Calculated properties

## L10 AuCu (P4/mmm), +1% uniaxial strain along [110]
rVV10+SOC results
min. optical phonon freq. at Γ (imag. as negative): 137.3 cm-1

## PbCdSn2Se4 (#12), under biaxial strain of -1.5% in the (010) plane
PBEsol results
remark: without LO-TO splitting
highest-frequency Γ mode without LO–TO splitting: 154 cm-1

## Sr2IrPtIn4 (#38)
vdW-DF2 results
enthalpy of formation: -0.57 eV/atom

## Be2C3 (#58), under uniaxial strain of +3.6% in the [010] direction
LDA results
E(ε) − E(0): 6.555 meV per atom
tension-positive uniaxial stress: 7.296 GPa

## Au2SiSe3 (#36)
PBEsol results
hole eff. mass (directional harmonic avg.): 0.742 m0

## TeO2 (Fdd2), +2% biaxial strain in the (001) plane
r2SCAN results
unit cell dimension a: 8.371 angstrom
unit-cell edge length b: 10.60 angstrom
unit cell dimension c: 4.416 angstrom
crystal density: 5.413 g cm⁻³
⟨dNN⟩: 1.883 angstrom
smallest first-neighbour distance of tellurium: 1.883 angstrom
measured: unstrained TeO2 (α (paratellurite), P41212): density = 6 g/cm³ (single crystal)

## Cd5S3Te2 (#119)
M11-L results
calculated Eg (direct): 1.159 eV

## TiPt2Cu (#139)
TM results
calculated VBM–CBM gap: 0.00 eV

## La2YCu3O6 (#12)
r2SCAN results
V/N: 17.1 Å^3/atom

## LiNbO3-type ZnGeO3 (#161), under uniaxial strain of +2% in the [11-20] direction
r2SCAN results
unit cell dimension a: 5.017 angstrom
unit cell dimension c: 12.99 angstrom
crystal density: 6.461 g cm⁻³
⟨dNN⟩: 1.895 angstrom
smallest first-neighbour distance of germanium: 1.869 angstrom
longest Ge–X distance (X = first-shell neighbor): 1.977 angstrom

## V2Ag3Zn (P4/mmm)
r2SCAN results
remark: not the ground state; doubtful
electronic density of states near the Fermi level (within about 0.2 eV): 1.031 states/eV per atom
orientationally averaged unscreened plasma frequency: 5.117 eV
Drude plasma frequency for light polarized in the basal plane: 5.830 eV
unscreened plasma frequency along c: 3.250 eV
ρ0λ averaged over transport directions: 8.115 10⁻¹⁶ Ω m²
resistivity–mean free path product in the basal plane: 6.340 10⁻¹⁶ Ω m²

## Ca2PtSe (#123)
r2SCAN results
remark: doubtful: two programs disagree under PBEsol
enthalpy of formation: -1.48 eV/atom

## Hf2GaSb3 (#115), at p = 6 GPa
PET-MAD-S 1.6 (machine-learned potential) results
remark: without LO-TO splitting
highest-frequency Γ mode without LO–TO splitting: 208 cm-1

## MgPd3Ni2 (#164)
r2SCAN results
calculated VBM–CBM gap: 0.00 eV

## Ga2ZnSnN4 (#6)
WC results
remark: doubtful: it includes the strain energy of another functional's geometry
enthalpy of formation: -0.24 eV/atom

## bcc Au
HSE06 results
V/N: 17.7 Å^3/atom
measured: Au (Fm-3m): volume = 16.88 Å³/atom (293 K, diffraction)

## LaCaSi4 (#119)
r²SCAN+SOC results
electronic density of states near the Fermi level (within about 0.2 eV): 0.299 states/eV per atom

## Hf3Ir2Cu (P4/mmm)
SevenNet-l3i5 (machine-learned potential) results
remark: doubtful: it relaxed to a cell whose proportions differ from the given one's by over 8%
min. optical phonon freq. at Γ (imag. as negative): 46.67 cm-1

## Ta4Pd (Fmmm)
HSE06 results
electronic density of states near the Fermi level (within about 0.2 eV): 0.782 states/eV per atom

## SiSTe (#166), (0001) biaxial strain, ε∥ = +1.5%, ε⊥ = 0
HSE06+D3(BJ) results
electronic density of states near the Fermi level (within about 0.2 eV): 0.249 states/eV per atom

## Cd2SnSiAs4 (#121)
PET-MAD-S 1.6 (machine-learned potential) results
enthalpy of formation: -0.16 eV/atom

## rock-salt TiN (#225), under biaxial strain of +1% in the (001) plane
PET-MAD-S 1.6 (machine-learned potential) results
E(ε) − E(0): 3.494 meV per atom
avg. in-plane stress (+ = tension): 5.730 GPa

## MoTlOCl4 (#5)
r2SCAN results
net magnetization: 0.14 Bohr magnetons per atom

## Sc3S2 (#166), under uniaxial strain of +1.2% in the [0001] direction
HISS results
calculated VBM–CBM gap: 0.00 eV

## TiCd2Sn (#123)
PBEsol results
V/N: 19.5 Å^3/atom

## low-cristobalite AlPO4
LDA results
calculated VBM–CBM gap: 5.53 eV
measured: AlPO4 (phase not stated): optical gap = 8.1 eV

## Ru6Ge2Si (#174)
LDA results
electronic density of states near the Fermi level (within about 0.2 eV): 0.803 states/eV per atom

## Nb8AsP7 (#35), at p = 6 GPa
HSE06 results
V/N: 15.4 Å^3/atom

## Lu2Pd2PBiO2 (#99), at the lattice parameters of La2Pd2PBiO2
r2SCAN results
⟨dNN⟩: 2.362 angstrom
mean bond length between the Lu site and its 4 nearest neighbours: 2.279 angstrom

## CaAg3Si2 (P6/mmm)
BEEF-vdW results
remark: doubtful: it includes the strain energy of another functional's geometry
enthalpy of formation: 0.07 eV/atom

## GeO2 (P21/c)
HSE06 results
calculated VBM–CBM gap: 5.58 eV
measured: GeO2 (rutile, P42/mnm): band gap = 4.68 eV (10 K, optical absorption)

## Pd5Ge (#12)
r2SCAN results
enthalpy of formation: -0.28 eV/atom